First-principles data

r2SCAN meta-GGA predicts that Ca3MgCdAl in I4/mmm has a density of states within about 0.4 eV of the Fermi level of 0.589 states/eV per atom, a highest zone-centre vibration of the computed cell of 220.8 cm⁻¹ and an energy of mixing from Ca3Mg2Al and Ca3Cd2Al in the P4/mmm structure of 4.117 meV/atom.
r2SCAN meta-GGA gives HfZrGe$_{2}$O$_{8}$ in Cm, #8 (P = 10 GPa) (remark: without LO-TO splitting) a highest zone-center phonon of 847 cm-1.
mTASK predicts that Cu$_{2}$SiCl$_{6}$ in R3, #146 has an electron effective mass of 0.99 m_e.
HSE06 hybrid DFT gives Mg$_{4}$Au$_{2}$In in R$\bar{3}$m, #166 (remark: doubtful: it includes the strain energy of another functional's geometry) a formation energy of -0.4 eV/atom.
BEEF-vdW predicts that Pb$_{2}$ZnO$_{2}$Br$_{2}$ in C2/m, #12 has an electron effective mass of 0.50 m_e.
r2SCAN meta-GGA predicts that tantala in C2/m, #12 (remark: doubtful: a label or description may not fit the structure that was computed) has a volume of 18 Å³/atom. When Ta2O5 (Pmmm) is measured, the volume is 12.73 Å³/atom (diffraction).
r2SCAN meta-GGA predicts that BAl$_{3}$P$_{3}$As in P3m1, #156 has a density of 2.843 g/cm³, a mean distance to the nearest neighbour of 2.244 Å, a lattice constant a of 3.740 Å, a lattice constant c of 12.52 Å and a mean distance from the B site to its 4 nearest neighbours of 2.186 Å.
DFT-LDA gives Cu3Au-type TaIr$_{3}$ (P = 4 GPa) a computed band gap of 0.0 eV.
PET-OMAD-S (machine-learned potential) gives CuPd2Sn in P4/mmm (remark: doubtful: the cell and its end members may not have kept one structure) an energy of mixing from Pd3Sn and Cu3Sn in the Pm-3m structure of -29.85 meV/atom.
DFT-LDA gives MnAgZnIn in P4mm, #99 (-1.5% axial strain in the [110] direction) a magnetic moment of 0.8 μB/atom.
DFT (PBEsol) predicts that Ga2B4As3Sb3 in P3m1 has a lowest optical phonon at the zone centre (negative if imaginary) of 46.77 cm⁻¹.
PET-OMat-S (machine-learned potential) gives V$_{4}$CN in C2/m, #12 a volume of 11 Å³/atom.